Computed values

Formula; Symmetry; experiment; Theory; Result
LaScIn2O6 (lanthanum scandium indium oxide); R-3, no. 148; -; optPBE-vdW; "elastic constant C33 173.8 GPa; elastic constant C44 40.85 GPa; VRH Poisson's ratio 0.308; speed of sound (longitudinal, polycrystalline) 5.842 km/s; polycrystalline transverse sound velocity 3.077 km/s; Debye temperature from elastic constants 410.6 K"
CdIn2SnO6 (cadmium indium tin oxide); R-3, no. 148; -; GGA-PBEsol; "elastic constant C33 186.3 GPa; elastic constant C44 46.19 GPa; VRH Poisson's ratio 0.315; speed of sound (longitudinal, polycrystalline) 5.503 km/s; polycrystalline transverse sound velocity 2.858 km/s; Debye temperature from elastic constants 400.2 K"
Ti4AgC2Sb; P-6m2, no. 187; -; GGA-PBEsol; "elastic constant C33 252.7 GPa; elastic constant C44 48.36 GPa; VRH Poisson's ratio 0.307; speed of sound (longitudinal, polycrystalline) 5.885 km/s; polycrystalline transverse sound velocity 3.103 km/s; Debye temperature from elastic constants 426.9 K"
stishovite (silicon dioxide); P42/mnm, no. 136; C33 = 776 GPa (stishovite (rutile structure), 298 K), C44 = 252 GPa (stishovite (rutile structure), 298 K), Poisson's ratio = 0.217 (stishovite), longitudinal speed of sound = 11.92 km/s (stishovite, 300 K), transverse speed of sound = 7.17 km/s (at room temperature, by ultrasonic measurement, on a sintered polycrystal), Debye temperature = 1217 K (stishovite, from elastic constants, from room-temperature mean sound velocity); GGA-PBEsol; "elastic constant C33 716.2 GPa; elastic constant C44 241.5 GPa; VRH Poisson's ratio 0.210; speed of sound (longitudinal, polycrystalline) 11.68 km/s; polycrystalline transverse sound velocity 7.073 km/s; Debye temperature from elastic constants 1170 K"
LuScCS; R3m; -; GGA-PBEsol; "elastic constant C33 235.9 GPa; elastic constant C44 99.71 GPa; Drude plasma energy ħω_p averaged over directions 1.788 eV; Drude ħω_p (ab-plane component) 1.869 eV; Drude ħω_p (c-axis component) 1.612 eV; ρ_0λ averaged over transport directions 83.44 10⁻¹⁶ Ω m²"
Zr2PtPdAl2; P-6m2; -; GGA-PBEsol; "elastic constant C33 165.4 GPa; elastic constant C44 35.37 GPa; Drude plasma energy ħω_p averaged over directions 5.086 eV; Drude ħω_p (ab-plane component) 3.336 eV; Drude ħω_p (c-axis component) 7.440 eV; ρ_0λ averaged over transport directions 10.72 10⁻¹⁶ Ω m²"
TaPdTe3S; P3m1, no. 156; -; rVV10; "elastic constant C33 40.31 GPa; elastic constant C44 10.67 GPa; VRH Poisson's ratio 0.307"
TaTi2Al4; I4/mmm; -; GGA-PBEsol; "elastic constant C33 201.3 GPa; elastic constant C44 79.44 GPa; VRH Poisson's ratio 0.248; speed of sound (longitudinal, polycrystalline) 6.413 km/s; polycrystalline transverse sound velocity 3.710 km/s; Debye temperature from elastic constants 486.7 K"
Ti3ReNi2; P4/mmm; -; HSE; "elastic constant C33 282.0 GPa; elastic constant C44 64.70 GPa; VRH Poisson's ratio 0.341; speed of sound (longitudinal, polycrystalline) 5.681 km/s; polycrystalline transverse sound velocity 2.793 km/s; Debye temperature from elastic constants 388.4 K"
HfPdAgSi2; I-4m2; -; GGA-PBEsol; "elastic constant C33 251.9 GPa; elastic constant C44 53.90 GPa; Drude plasma energy ħω_p averaged over directions 4.454 eV; Drude ħω_p (ab-plane component) 4.361 eV; Drude ħω_p (c-axis component) 4.634 eV; ρ_0λ averaged over transport directions 15.40 10⁻¹⁶ Ω m²"
TiMoS2Te2; P3m1; -; rVV10; "elastic constant C33 47.22 GPa; elastic constant C44 7.91 GPa; VRH Poisson's ratio 0.301"
Ga2S2Te; I41md, no. 109; -; r²SCAN; "elastic constant C33 55.40 GPa; elastic constant C44 24.75 GPa; VRH Poisson's ratio 0.201; speed of sound (longitudinal, polycrystalline) 3.796 km/s; polycrystalline transverse sound velocity 2.321 km/s; Debye temperature from elastic constants 257.6 K"
LaAg2GeSi; I4mm; -; GGA-PBEsol; "elastic constant C33 159.5 GPa; elastic constant C44 70.52 GPa; VRH Poisson's ratio 0.264; speed of sound (longitudinal, polycrystalline) 4.760 km/s; polycrystalline transverse sound velocity 2.696 km/s; Debye temperature from elastic constants 330.9 K"
ScZrNi4Al2; P-6m2; -; GGA-PBEsol; "elastic constant C33 208.5 GPa; elastic constant C44 53.05 GPa; VRH Poisson's ratio 0.332; speed of sound (longitudinal, polycrystalline) 5.938 km/s; polycrystalline transverse sound velocity 2.977 km/s; Debye temperature from elastic constants 410.6 K"
intermetallic TiNbAgAl5; P4/mmm, no. 123; -; GGA-PBEsol; "elastic constant C33 196.5 GPa; elastic constant C44 61.88 GPa; VRH Poisson's ratio 0.272; speed of sound (longitudinal, polycrystalline) 6.464 km/s; polycrystalline transverse sound velocity 3.618 km/s; Debye temperature from elastic constants 475.2 K"
Sr2NaLaIr; P4/mmm; -; HSE; "elastic constant C33 92.74 GPa; elastic constant C44 14.36 GPa; VRH Poisson's ratio 0.275; speed of sound (longitudinal, polycrystalline) 3.409 km/s; polycrystalline transverse sound velocity 1.900 km/s; Debye temperature from elastic constants 183.3 K"